| crystal | symmetry | case | method | volume [Å³ per atom] | experimental value |
|---|---|---|---|---|---|
| germanium disulfide (GeS2) | I-42d | at 4 GPa | PET-OMat-S (machine-learned potential) | 21.4 | GeS2 (I-42d) at ambient pressure: volume = 22.88 Å³/atom (diffraction) |